orthorhombic LuPtAl [Pnma]; r2SCAN; formation energy from the elements: -1.25 eV/atom
tetragonal MgBeSn<sub>2</sub>P<sub>4</sub> [I-4]; Boltzmann equation in r²SCAN; κ<sub>ph</sub> anisotropy ratio (max/min, 300 K, r2SCAN-BTE): 1.04; lattice thermal conductivity along the least conductive direction at room temperature (BTE, r2SCAN): 20.14 W/(m K); mean relative phonon linewidth at room temperature (r2SCAN): 0.5 %; average κ<sub>L</sub> at room temperature (BTE, r2SCAN): 20.63 W/(m K)
tetragonal ZnSb<sub>2</sub>O<sub>6</sub> [P4<sub>2</sub>/mnm]; r²SCAN with the gap of HSE06, with independent particles; extinction coefficient κ of the film at a wavelength of 248 nm: 0.28; film refractive index at 248 nm: 2.20
orthorhombic MoPt<sub>2</sub> [Immm]; r2SCAN; volume per atom: 15.1 Å³ per atom; vs measured: volume = 15.06 Å³/atom (diffraction)
trigonal CeSiBO<sub>5</sub> [P3<sub>1</sub>]; HSE06; theoretical band gap: 4.68 eV
orthorhombic Sn<sub>2</sub>Te [Cmcm], (010) slab; r²SCAN+rVV10; work function φ: 4.80 eV
scheelite-type BaMoO<sub>4</sub>; Boltzmann equation in the hybrid HSE06; κ<sub>C</sub>/(κ<sub>P</sub> + κ<sub>C</sub>) at room temperature (phonon BTE, HSE06): 10.84 %; ratio of largest to smallest principal lattice thermal conductivity at room temperature from the phonon Boltzmann equation at the HSE06 level: 1.20; smallest eigenvalue of κ<sub>lat</sub> (HSE06, phonon BTE, T = 300 K): 1.90 W/(m K); HSE06 mean relative line width of the phonon modes at room temperature from the Peierls-Boltzmann equation: 2.51 %; κ<sub>l</sub>,avg (HSE06, T = 300 K): 2.16 W/(m K)
tetragonal ZnIn<sub>2</sub>SnP<sub>4</sub> [I-42m]; strained cells' stresses (r²SCAN); longitudinal modulus M passed to AMSET: 122 GPa
rhombohedral Zr<sub>5</sub>C<sub>3</sub>As<sub>2</sub> [R-3m]; phonons alone in r²SCAN, at 300 K; electron mean free path at room temperature: 4.8 nm; ρ<sub>ph</sub>(300 K): 35.12 uOhm cm
monoclinic Sr<sub>4</sub>GeN<sub>4</sub> [P2<sub>1</sub>/c]; r2SCAN; net magnetization: 0.00 μ_B/atom
La2MgTiO6 [P21/c]; r2SCAN; electronic part of the relative permittivity at the r²SCAN level: 4.81
TlSe-type InGaTe<sub>2</sub> [I4/mcm]; r²SCAN+rVV10; shear modulus μ: 17 GPa; Young's modulus: 41 GPa